Al<sub>2</sub>BP<sub>2</sub>As (I-4m2), +1% uniaxial strain along [100]
functional: M08-SO
calculated E<sub>g</sub> (direct): 3.808 eV

Y<sub>3</sub>PdAl<sub>5</sub> (P-62m)
functional: r²SCAN
calculated energy gap: 0.0 eV

BaSrAuBi (F-43m)
functional: r²SCAN
lowest zone-center optical phonon frequency (negative if imaginary): 36.41 cm⁻¹

Ti<sub>2</sub>Ni (I4/mmm)
functional: EAM (force field)
volume: 15 Å3/atom
experimental value: Ti2Ni (Fd-3m): volume 15.11 Å³/atom (diffraction)

A15 V<sub>3</sub>Ga (Pm-3n), +3.6% shear strain between [110] and [001]
functional: PET-MAD-S 1.6 (machine-learned potential)
remark: without LO-TO splitting
highest Γ-point phonon frequency: 255 cm⁻¹

CsRbS<sub>2</sub> (Imm2)
functional: GGA-PBEsol
K<sub>0</sub>: 15 GPa

TiAlO3 (R-3), on the lattice of TiRuO3
functional: r²SCAN
remark: without LO-TO splitting
highest Γ-point phonon frequency: 631 cm⁻¹

TaVSi<sub>2</sub>Sb<sub>2</sub> (P4mm)
functional: GGA-PBEsol
stiffness matrix element C33: 270.8 GPa
stiffness matrix element C44: 119.7 GPa
VRH Poisson's ratio: 0.198
aggregate compressional wave velocity V<sub>P</sub>: 5.820 km/s
transverse sound velocity v<sub>t</sub> of the polycrystalline aggregate: 3.572 km/s
Θ<sub>D</sub> (elastic): 457.0 K

Cs2HgPbSe4 (I-4)
functional: GGA-PBEsol
average electron effective mass: 0.27 m_e

TiCr2SiC4 (P3m1)
functional: MACE-MPA-0 (machine-learned potential)
E<sub>form</sub>: 0.1 eV per atom

YHBr2 (P63/mmc)
functional: PET-MAD-S 1.6+D3(BJ) (machine-learned potential)
VRH shear modulus G: 19.22 GPa
polycrystalline Young's modulus (Hill): 47.15 GPa
stiffness matrix element C11: 108.4 GPa
stiffness matrix element C12: 24.16 GPa
stiffness matrix element C13: 5.33 GPa
stiffness matrix element C33: 29.04 GPa

K<sub>2</sub>PtSe<sub>2</sub> (Immm), +0.75% shear strain between [100] and [010]
functional: TPSS
calculated energy gap: 1.0 eV